Simulation summary

Crystal, Symmetry, System, Theory, Remark, Result, lab value
YSc5In2N8, #160, -, r2SCAN+D3(BJ), doubtful: it includes the strain energy of another functional's geometry, heat of formation -1.64 eV atom⁻¹, -
Fe, Fm-3m, +1.6% biaxial strain in the (001) plane, PET-OMAD-S (machine-learned potential), -, E_strain 7.527 meV atom⁻¹; mean in-plane normal stress in the tension-positive convention 7.608 GPa, -
KAgGeF6, #216, -, PET-MAD-S 1.6 (machine-learned potential), -, G_VRH 13.26 GPa; polycrystalline Young's modulus (Hill) 36.45 GPa; elastic stiffness coefficient c11 83.26 GPa; elastic stiffness coefficient c12 30.91 GPa; elastic stiffness coefficient c44 8.10 GPa; Poisson's ratio (Voigt–Reuss–Hill average) 0.374, -
V3TiS4Se4, #187, -, DFT (PBE), -, calculated E_g 0.00 eV, -
V3Ni20B6, #225, -, DFT (PBE), -, unit-cell edge length a 10.45 Å, -
In2Ga2NSb3, #160, -, MACE-MPA-0 (machine-learned potential), -, heat of formation 0.05 eV atom⁻¹, -
Rb5PF2, #123, -, DFT (PBEsol), -, calculated E_g 0.00 eV, -
KCrBr3, #221, -, DFT (PBEsol), -, net magnetization 0.80 Bohr magnetons per atom, -
alpha-Gd2NCl3, -, -, PBE+U, -, unit-cell edge length a 13.18 Å; lattice parameter b 6.787 Å; lattice constant c 6.195 Å, "a = 13.017 Å (Guinier X-ray powder diffraction, on the paper's own axes)"
ordered In0.75Ga0.25P, #8, -, DFT (PBE), -, calculated E_g 0.82 eV, "In0.75Ga0.25P (P63mc): band gap 1.6 eV (nanostructure, 10 K, photoluminescence assigned to band-to-band emission)"
Sn5Ge3Si4, P3m1, -, GFN1-xTB (tight binding), -, elastic stiffness coefficient c44 18.74 GPa, -
RbInH4, #119, -, PET-OMAD-S (machine-learned potential), -, heat of formation -0.03 eV atom⁻¹, -